Computed values

Formula  Symmetry  Functional  Result  experimental value
LaCd  No. 63  PBEsol  density of states within about 0.2 eV of the Fermi level 1.001 states/eV per atom; mean Fermi velocity 3.425 10⁵ m/s; shear modulus (Hill average) 16.69 GPa; Young's modulus (Hill average) 43.85 GPa; Drude plasma energy (mean over directions) 4.068 eV; resistivity times mean free path, ρλ (mean over directions) 14.08 10⁻¹⁶ Ω m²  -
PbCl2  P21/m  DSH  calculated band gap 5.3 eV  PbCl2 (Pnma): band gap = 4.86 eV (probably a direct gap, at an unstated temperature, from optical spectra, on microcrystals embedded in NaCl)
ScIn₂AlN₄  No. 166  PBEsol on HSE06 bands with spin–orbit coupling  electron mobility at 300 K (mean over directions) 271.6 cm²/(V s); electron mobility at 300 K (in the basal plane) 261.4 cm²/(V s); electron mobility at 300 K (along c) 292.0 cm²/(V s)  -
HfVW₂  No. 216  PBEsol  resistivity at 300 K 12 μΩ cm  -